compound & symmetry & system & functional & remark & result & experimental value \\
\hline
InScO3 & P63/mmc & neutral Sc interstitial, 30-atom cell & HSE06 & doubtful & total magnetization of the cell 0.496 Bohr magnetons; maximum spin magnetic moment on a single atom 0.081 Bohr magnetons & - \\
InGaSe2 & Cm & sheet, 3 layers & HSE06@PBE & doubtful & E_vac − E_VBM 5.4 eV & - \\
WTiIr2O8 & Immm & (001) surface, 9.8 Å film & PBE & - & electronic density of states near the Fermi level (within about 0.2 eV) 0.334 states/eV per atom & - \\
Ni2RuSi6 & P-3m1, No. 164 & (10-10) surface, thickness t = 6.7 Å & BLYP & - & workfunction 4.3 eV & - \\
HfN3Zr2 & Immm, No. 71 & (001) surface, thickness t = 4.8 Å & PBEsol & - & theoretical band gap E_g 0.0 eV & - \\
monoclinic gallium telluride & C2/m, No. 12 & - & MACE-MPA-0+D3(BJ) (machine-learned potential) & - & average volume per atom 29 Å³/atom & volume 29.94 Å³/atom (diffraction) \\
LiSb & P4/mmm & Ga substituting for Li, 1 in 16 & rev-vdW-DF2 & - & energy of substitution 1.4 eV & - \\
ClF2La2Sb & P4mm, No. 99 & V_F^{0}, cell size N_atoms = 24 & revPBE+D3(BJ) & - & total magnetization of the cell 1 Bohr magnetons; maximum spin magnetic moment on a single atom 0.057 Bohr magnetons & - \\
Zn2SeO & Cmmm & - & PBE & - & m_e* 0.10 mₑ & - \\
Si4TiV & Pm, No. 6 & - & PBEsol & - & electronic density of states near the Fermi level (within about 0.4 eV) 0.505 states/eV per atom & - \\
L12-ordered CoPd3 & - & (111) surface, thickness t = 8.9 Å & AM05 & - & net magnetization 0.8 μB per atom & - \\
CGe5Si2 & P3m1, No. 156 & V_Ge^{0} (site 3 of 5), vs. pure elements, 32 atoms/cell & LAK & doubtful: it includes the strain energy of another functional's geometry & E_f 2.6 eV & - \\
Zn2C & Pnnm & Pt substituting for Zn, 1 in 16 & PBEsol & - & energy of substitution 0.4 eV & - \\
Al2S3 & R-3c & (10-10) surface, 7.0 Å film & r²SCAN & - & surface energy 0.5 J m⁻² & - \\
CoSiV & I-4m2, No. 119 & neutral vanadium antisite on the Co site, -1% biaxial strain in the (001) plane of the ordered structure, 24-atom supercell & PBEsol & doubtful: the moment doesn't fit the electron count, so bands are partly filled on this k-mesh & total magnetization of the cell 3.348 Bohr magnetons; maximum spin magnetic moment on a single atom 0.881 Bohr magnetons & - \\
ordered GaSe0.5S0.5 & R3m, No. 160 & nanosheet, 3 layers thick & LDA & doubtful & conduction band minimum below the vacuum level 4.9 eV & - \\